Simulation summary

With r2SCAN+U, we obtain for FeCeO3 (Pnma) a theoretical least direct gap of 0.49 eV.
Calculations on NbLi3Te4 (P-43m) with HSE yield a theoretical least direct gap of 2.47 eV.
With HSE, we obtain for Na4P2S7 (Cm) a theoretical least direct gap of 3.28 eV.
Calculations on 2H delafossite AlAuO2 with HSE06+D3 yield a theoretical least direct gap of 2.50 eV, a density of 9.83 g/cm³ and an energy above competing phases of 69 meV/atom.
With r2SCAN+rVV10, we obtain for FeAgCl5 (C2/m) a theoretical least direct gap of 0.61 eV.
Calculations on AuCs2IF8 (Immm) with HSE yield a theoretical least direct gap of 3.32 eV.
With HSE, we obtain for PdBiO2Br (Cmcm) a theoretical least direct gap of 2.62 eV.
Calculations on ZrSe3 (zirconium triselenide) (P21/m) with HSE06+D3 yield a theoretical least direct gap of 1.08 eV, a density of 6.07 g/cm³ and an energy above competing phases of -102 meV/atom.
Calculations on TaSbO3 (I-4) with HSE yield a theoretical least direct gap of 1.58 eV.
Calculations on Cs2TiO3 (cesium metatitanate) (Cmcm) with HSE yield a theoretical least direct gap of 5.18 eV, a density of 4.24 g/cm³ and an energy above competing phases of 7 meV/atom.
With HSE, we obtain for LiSbSe2 (P-3m1) a theoretical least direct gap of 1.21 eV.
With r²SCAN, we obtain for CsBH4 (cesium tetrahydroborate) (F-43m) a theoretical least direct gap of 6.10 eV.
When BeAl2O4 (Pnma) is measured, the band gap is 9.0 eV (approximate value). With r²SCAN, we obtain for BeAl2O4 (beryllium aluminium oxide) (P-3m1) a theoretical least direct gap of 7.39 eV.
In experiments on CdTe (wurtzite, P63mc), the band gap is 1.53 eV (nanostructure, micro-photoluminescence). With HSE, we obtain for wurtzite cadmium(II) telluride a theoretical least direct gap of 1.61 eV.
Calculations on KFeO (I4/mmm) with r²SCAN yield a theoretical least direct gap of 0.68 eV.
With HSE, we obtain for Gd2O2Te (gadolinium oxytelluride) (P-3m1) a theoretical least direct gap of 1.66 eV.
With HSE, we obtain for Ca2CO4 (Pnma) a theoretical least direct gap of 7.12 eV, a density of 3.53 g/cm³ and an energy above competing phases of 104 meV/atom.
Calculations on FeBaOSI (C2/m) with HSE yield a theoretical least direct gap of 3.07 eV.
With HSE, we obtain for La3Li3Sb4 (I-43d) a theoretical least direct gap of 0.58 eV.
As measured, LiAlO2 (γ, P41212) has a density of 2.61 g/cm³ (theoretical (X-ray) density, from crystallographic data). Calculations on LiAlO2 (lithium metaaluminate) (I-42d) with HSE yield a theoretical least direct gap of 7.15 eV, a density of 2.72 g/cm³ and an energy above competing phases of 24 meV/atom.
Calculations on Li2B2O3F2 (P321) with rev-vdW-DF2 yield a theoretical least direct gap of 4.62 eV.
With GGA-PBE, we obtain for SrZrO3 (strontium zirconium oxide) (Pnma) a theoretical least direct gap of 3.75 eV.
When TiCu4Se4 (P-43m) is measured, the smallest direct gap is 1.35 eV (cubic, Cu-disordered, powder, UV-Vis spectrophotometry). With GGA-PBE, we obtain for TiCu4Se4 (P-43m) a theoretical least direct gap of 1.33 eV.
With r²SCAN, we obtain for PaRbF6 (Cmme) a theoretical least direct gap of 4.68 eV.